Simulation summary

Task: estimate the DFT-HSE06 result for Sr3Fe3Si2NbO14 [P321] (spins up-up-down) (remark: doubtful: differences from other cells or methods may come from unequal k-meshes, smearings or other settings).
Answer: maximum atom-resolved spin moment 3.834 μ_B
As measured, Sr3Fe3Si2NbO14 (P321) has an ordered moment of 3.87 μB (for Fe, 1.8 K, neutron powder diffraction).

Task: estimate the DFT-r2SCAN result for MnTiBr6 [No. 148].
Answer: maximum atom-resolved spin moment 4.468 μ_B

Task: estimate the HSE06+D3(BJ) result for C14H10Cl4FeO2S7 [P-1].
Answer: maximum atom-resolved spin moment 4.006 μ_B

Q: What does DFT-HSE06 give for MnSeO4 [No. 63]?
A: The maximum atom-resolved spin moment is 4.596 μ_B.
As measured, it has an ordered moment of 4.76 μB (α, NiSO4 type, for Mn, 5 K, neutron diffraction).

Q: What does DFT (LDA) give for CuCoRhF6 [No. 149]?
A: The maximum atom-resolved spin moment is 2.532 μ_B.

Q: What does PBEsol+U give for Cs2RbMnO4 [No. 44] (↑↑↓)?
A: The maximum atom-resolved spin moment is 1.918 μ_B and the relative total energy (ferromagnetic start = 0) is 0.737 meV per Mn atom.

Q: What does DFT-r2SCAN give for Ce2Ag2O2TeS [Imma]?
A: The maximum atom-resolved spin moment is 0.942 μ_B.

Task: estimate the PBE+U result for GdRh3Pd2 [P6322].
Answer: maximum atom-resolved spin moment 6.890 μ_B

Q: What does DFT-HSE06 give for CaVS3 [No. 62]?
A: The maximum atom-resolved spin moment is 1.168 μ_B.

Task: estimate the DFT-PBEsol result for EuNiGe3 [No. 107] (in the EuPtGe3 lattice).
Answer: maximum atom-resolved spin moment 6.504 μ_B

Q: What does TASK give for eriochalcite (H4CuO2Cl2) (P = 2.5 GPa)?
A: The maximum atom-resolved spin moment is 0.668 μ_B.

Q: What does B1WC give for NiTa2Cl12 [No. 2]?
A: The maximum atom-resolved spin moment is 1.585 μ_B.